First-principles data

Calculations on YBiIn2O6 (Pmc21) with r2SCAN+rVV10 yield a crystallographic density D_x of 7.86 g/cm^3, a ΔE vs. competing phases of 29 meV per atom and a cohesive energy (E_coh) of 5.18 eV atom⁻¹.
Calculations on ZrO2 (P21/m) (no spin) with r2SCAN meta-GGA yield a formation energy of -3.72 eV atom⁻¹. In experiments on ZrO2 (monoclinic, P21/c), the formation enthalpy is -258.1 kcal/mol, or -3.731 eV/atom.
With r2SCAN+rVV10, we obtain for the (130) surface of Cr3TeSe2 (Cmcm) a work function of 4.76 eV.
With r2SCAN meta-GGA, we obtain for Al3 C3 Sc1 (P63/mmc) a volume per atom of 11.6 Å3/atom. When it is measured, the volume is 11.68 Å³/atom (diffraction).
Calculations on Mg1 N1 Sc1 (R-3m) with r2SCAN meta-GGA yield a formation energy of -0.78 eV atom⁻¹.
With HSE06 hybrid DFT, we obtain for Ir1 P1 Ti1 (P63mc) a computed smallest direct gap of 0.43 eV and a computed band-gap energy (incl. SOC) of 0.00 eV.
With r2SCAN meta-GGA, we obtain for Mn1 Nb1 Si1 (Pnma) a shear modulus μ of 123 GPa and a Young's modulus of 301 GPa.
With r2SCAN meta-GGA, we obtain for FePt2Cu (I4/mmm) a shear modulus μ of 84 GPa and a Young's modulus of 223 GPa.
Calculations on Cs1 K1 Si4 Sr1 (P213) with r2SCAN meta-GGA yield a volume per atom of 31.4 Å3/atom.
With r2SCAN meta-GGA, we obtain for the (101) Al2 Ge2 O7 surface (P2/m) a surface energy of 1.22 J m⁻².
Calculations on Al1 Ga3 O6 (P-1) with r2SCAN meta-GGA yield a crystallographic density D_x of 5.42 g/cm^3 and a cohesive energy (E_coh) of 5.31 eV atom⁻¹.
With r2SCAN+rVV10, we obtain for Co2 Mo1 Si2 Ti1 (I-42d) a volume per atom of 13.8 Å3/atom.
Calculations on Al1 As3 Cd1 Ge1 (Pc) with r2SCAN+rVV10 yield a crystallographic density D_x of 5.00 g/cm^3, a ΔE vs. competing phases of 11 meV per atom and a cohesive energy (E_coh) of 3.33 eV atom⁻¹.
With DFT (PBEsol), we obtain for the (221) Ga1 Ti2 V1 surface (Cmcm) a work function of 4.32 eV.
With r2SCAN+U, we obtain for Fe2TiO5 (iron(III) titanate) (C2/m) a formation energy of -2.24 eV atom⁻¹. Experimentally, Fe2TiO5 (pseudobrookite, Cmcm) has a formation enthalpy of -2.2717 eV/atom (298 K).
With r2SCAN meta-GGA, we obtain for O2 Zr3 (R-3m) a formation energy of -2.11 eV atom⁻¹.